Task: estimate the r²SCAN result for Sn2PbSi5 (Cmm2) (using the Sn2GeSi5 cell parameters).
Answer: mean nearest-neighbour (NN) spacing 2.423 Å and average Pb-site bond length (4 nearest neighbors) 2.633 Å

When unstrained PtSb (B8_1, P63/mmc) is measured, the band gap is 0 eV (a metal, no gap).
Task: estimate the GGA-PBE result for NiAs-type PtSb (P63/mmc) (+2% biaxial strain in the (0001) plane, other dimensions held).
Answer: calculated band gap E_g 0.0 eV

Q: What does PBE+D3(BJ) give for bayerite H3AlO3 ((100) in-plane biaxial strain of -1%)?
A: The V/N is 7 Å³ per atom.

Task: estimate the GGA-PBE result for ordered Si1.5Ge0.5C (P3m1).
Answer: electronic DOS in a window of about ±0.4 eV centered on the Fermi energy 0.166 states/eV per atom

Task: estimate the MACE-MPA-0+D3(BJ) (machine-learned potential) result for yttrium platinum bismuth (YPtBi) (F-43m) (+0.8% uniaxial strain parallel to [001]).
Answer: V/N 25 Å³ per atom

Task: estimate the GGA-PBEsol result for ordered Zr0.5Ti0.5N (P-6m2) ((0001) in-plane biaxial strain of +1.5%).
Answer: out-of-plane strain normal to (0001) -0.590 %

As measured, unstrained AlF3 (R-3c) has a volume of 10.90 Å³/atom (diffraction).
Q: What does MACE-MPA-0 (machine-learned potential) give for AlF3 (Pm-3m) (+1.5% biaxial strain in the (111) plane)?
A: The V/N is 12 Å³ per atom.

Task: estimate the MACE-MPA-0 (machine-learned potential) result for a nanosheet of Ge2PBr (ε_biax = -2% in plane) (remark: without LO-TO splitting).
Answer: top zone-centre optical mode 360 cm^-1

Q: What does GGA-PBE give for ordered Mg0.75Zn0.25O (P3m1) ((11-20) plane strained biaxially by +3%, remaining dimensions unchanged)?
A: The m_h* (harmonic average over directions) is 0.976 m0.

Q: What does GGA-PBE give for ordered ZnTe0.5S0.5 (P-4m2)?
A: The electron effective mass m* is 0.11 m0.

Task: estimate the GGA-PBEsol result for SrTi2SnO6 (P4/mmm) (at p = 1.5 GPa).
Answer: V/N 12 Å³ per atom

Q: What does PBE+D3(BJ) give for ZrSnS4 (P2/m) (+2% uniaxial strain parallel to [001])?
A: The V/N is 22 Å³ per atom.

Q: What does LDA give for Sc3AlO6 (R-3)?
A: The E_f is -3.8 eV per atom.

Task: estimate the PBEsol+D3 result for InSbSe2Te (R3m) (using the BiSbSe2Te cell parameters) (remark: without LO-TO splitting).
Answer: top zone-centre optical mode 185 cm^-1

Task: estimate the PBE+D3(BJ) result for ordered Cd0.5Zn0.5PS3 (C2) ((001) in-plane biaxial strain of +2%).
Answer: d_max from Zn to its first coordination shell 2.597 Å and out-of-plane strain normal to (001) -0.791 %

Task: estimate the GGA-PBE result for SrCd2Sb2 (P-3m1) (remark: doubtful).
Answer: electronic DOS in a window of about ±0.2 eV centered on the Fermi energy 0.030 states/eV per atom